Calculations on GeNb₂SiSb₂ (P4̄m2) with revTPSS yield a density of states within about 0.4 eV of the Fermi energy of 0.222 states/eV per atom.

Calculations on Na₂Pt₃Se₄ (Fmmm) with vdW-DF3-opt2 (remark: doubtful: it relaxed to a cell whose proportions differ from the given one's by over 8%) yield an average volume per atom of 22.4 Å³ per atom.

Calculations on Zr₄CdGa (I422) (-2% uniaxial strain along [110]) with MACE-MPA-0 (machine-learned potential) yield an average volume per atom of 21.7 Å³ per atom.

With GGA-PBEsol, we obtain for Ti4V2C3 (P31m) a lowest Γ-point phonon frequency excluding acoustic modes (imaginary reported as negative) of 204.4 cm⁻¹.

Calculations on PdAuAgIn (I4̄m2) with HSE06 hybrid DFT yield a density of states within about 0.2 eV of the Fermi energy of 0.302 states/eV per atom and a mean Fermi speed of 12.17 10⁵ m/s.

Calculations on Pb₅S₂Se₃ (R3̄m) with r2SCAN meta-GGA yield a lattice constant a of 4.310 Å, a lattice parameter c of 52.78 Å, a theoretical density of 7.842 g/cm³ and an average distance from each atom to its closest neighbor of 3.040 Å.

With HSE06 hybrid DFT, we obtain for CaRhF6 (R-3) (remark: doubtful: it relaxed to a cell whose proportions differ from the given one's by over 8%) a max. atomic spin moment m_s of 0.687 μ_B.

With HSE06 hybrid DFT, we obtain for GaAl₄PAs₄ (Imm2) (at 3 GPa) a theoretical smallest valence-to-conduction band gap at the same k-point of 2.134 eV.

Calculations on AuF (I4₁/amd) with GLLB-SC yield an average electron effective mass of 1.77 m_e.

Calculations on Au₃In (Pmmn) (+1.5% biaxial strain in the (001) plane, other dimensions held) with MACE-MPA-0 (machine-learned potential) yield a lowest Γ-point phonon frequency excluding acoustic modes (imaginary reported as negative) of 27.00 cm⁻¹.

Calculations on Rb₂VCl₃F (Immm) with r2SCAN+D3(BJ) (remark: not the ground state) yield a total magnetic moment per atom of 0.43 μB/atom.

Calculations on K₂TlTaSe₄ (I4̄2m) (-2.4% biaxial strain in the (001) plane) with r2SCAN meta-GGA yield a static relative permittivity of 13.0.

With HSE06 hybrid DFT, we obtain for LaAgMoWO₈ (I4̄) an average volume per atom of 14.2 Å³ per atom.

Calculations on KIn₂Br₃ (Immm) with r2SCAN meta-GGA yield an orientationally averaged electronic relative permittivity ε_r,∞ of 4.380 and a mean long-wavelength refractive index of 2.093.

Calculations on Al2NP (P-4m2) with vdW-DF3-opt2 yield an average volume per atom of 14.9 Å³ per atom.

With SG4, we obtain for TiMoRuPt (Ama2) an average volume per atom of 14.8 Å³ per atom.

Calculations on AgAuS (P2₁/m) (-2% biaxial strain in the (100) plane) with SevenNet-l3i5+D3(BJ) (machine-learned potential) (remark: without LO-TO splitting) yield a highest optical phonon frequency at Γ of 320 cm⁻¹.

Calculations on Cs₂Sb₂OTe₃ (P1) with GGA-PBEsol (remark: without LO-TO splitting) yield a highest optical phonon frequency at Γ of 524 cm⁻¹.

With vdW-DF2, we obtain for CdZn₃SiO₆ (R3m) (remark: doubtful: the gap is so narrow that the bands may be inverted) an average electron effective mass of 0.10 m_e.

With HLE16, we obtain for Al₂BPAs₂ (P3m1) (-1% biaxial strain in the (0001) plane) a theoretical smallest valence-to-conduction band gap at the same k-point of 0.663 eV.

Calculations on CoW (Pm-3m) (on the lattice of CoFe) with HSE06 hybrid DFT yield a theoretical E_g of 0.00 eV.

Calculations on Nb₂Fe₃Co (R3̄m) with MACE-MPA-0 (machine-learned potential) yield an average volume per atom of 13.2 Å³ per atom.

Calculations on Ir2Co5NiGe4 (Fmm2) with r2SCAN meta-GGA (remark: doubtful) yield an average volume per atom of 12.9 Å³ per atom.

With GGA-PBEsol, we obtain for SbB₃P₂As₂ (P3m1) (remark: without LO-TO splitting) a highest optical phonon frequency at Γ of 771 cm⁻¹.

Calculations on A15 V₃Ge (Pm3̄n) (+1.2% uniaxial strain along [110]) with HSE06 hybrid DFT yield an average volume per atom of 13.2 Å³ per atom. When unstrained V3Ge (Pm-3n) is measured, the volume is 13.65 Å³/atom (diffraction).

With r2SCAN meta-GGA, we obtain for MgCdHg2S4 (Pm) (remark: doubtful: two programs disagree under PBEsol) an orientationally averaged electronic relative permittivity ε_r,∞ of 6.131 and a mean long-wavelength refractive index of 2.476.

With GGA-PBEsol, we obtain for SrCaOTe (P6₃mc) (remark: without LO-TO splitting) a highest optical phonon frequency at Γ of 547 cm⁻¹.

With OFR2, we obtain for Ti₂Li (I4/mmm) a ΔE_f of 0.15 eV atom⁻¹.

Calculations on Al₅PAs₄ (I4̄m2) with PET-OMAD-S+D3(BJ) (machine-learned potential) yield a bulk elastic modulus of 76 GPa.

With HSE06 hybrid DFT, we obtain for NbW₃ (Immm) (at 6 GPa) a density of states within about 0.2 eV of the Fermi energy of 0.300 states/eV per atom and a mean Fermi speed of 9.239 10⁵ m/s.

With BEEF-vdW, we obtain for Nb₂PtAl₃ (Cmmm) (+2% biaxial strain in the (001) plane) (remark: without LO-TO splitting) a highest optical phonon frequency at Γ of 333 cm⁻¹.

Calculations on FeF₄ (Cmmm) (-0.75% uniaxial strain along [100]) with LC-ωPBE (remark: not the ground state) yield a max. atomic spin moment m_s of 3.246 μ_B.